DFT results

* Cs2NpCl6 in Fm-3m: r2SCAN (remark: doubtful; without LO-TO splitting) maximum zone-center phonon frequency (no LO-TO splitting) 279 cm^-1
* Al2PAs in P-4m2: PBEsol (remark: without LO-TO splitting) maximum zone-center phonon frequency (no LO-TO splitting) 413 cm^-1
* Fe2CoNi3 in P2/m: PET-OMat-S (machine-learned potential) (remark: without LO-TO splitting) maximum zone-center phonon frequency (no LO-TO splitting) 282 cm^-1
* Sc4PtNi2Ge in R-3m: MACE-MPA-0 (machine-learned potential) (remark: without LO-TO splitting) maximum zone-center phonon frequency (no LO-TO splitting) 229 cm^-1
* Pb2TaO4 in I4/mmm: MACE-MPA-0 (machine-learned potential) (remark: without LO-TO splitting) maximum zone-center phonon frequency (no LO-TO splitting) 515 cm^-1
* C4H14I2CoN2O6 in P21/c: PBEsol (remark: without LO-TO splitting) maximum zone-center phonon frequency (no LO-TO splitting) 3427 cm^-1
* TiFe6Ge6 in Immm: MACE-MPA-0 (machine-learned potential) (remark: without LO-TO splitting) maximum zone-center phonon frequency (no LO-TO splitting) 335 cm^-1
* Na3VSSe3 in R3m: PET-OMat-S+D3(BJ) (machine-learned potential) (remark: without LO-TO splitting) maximum zone-center phonon frequency (no LO-TO splitting) 465 cm^-1
* HgZn6Se7 in R3m: PET-OMat-S (machine-learned potential) (remark: without LO-TO splitting) maximum zone-center phonon frequency (no LO-TO splitting) 225 cm^-1
* Ca2BO3F in R-3c: B3LYP (remark: without LO-TO splitting) maximum zone-center phonon frequency (no LO-TO splitting) 1219 cm^-1
* Pt4CoAl5 in P4/mmm: HSE06 (remark: without LO-TO splitting) maximum zone-center phonon frequency (no LO-TO splitting) 375 cm^-1
* ScPb2TaO6 in I4/m: PBEsol (remark: without LO-TO splitting) maximum zone-center phonon frequency (no LO-TO splitting) 809 cm^-1 [observed: ScPb2TaO6 (Fm-3m): highest zone-centre phonon = 830 cm⁻¹ (Raman scattering)]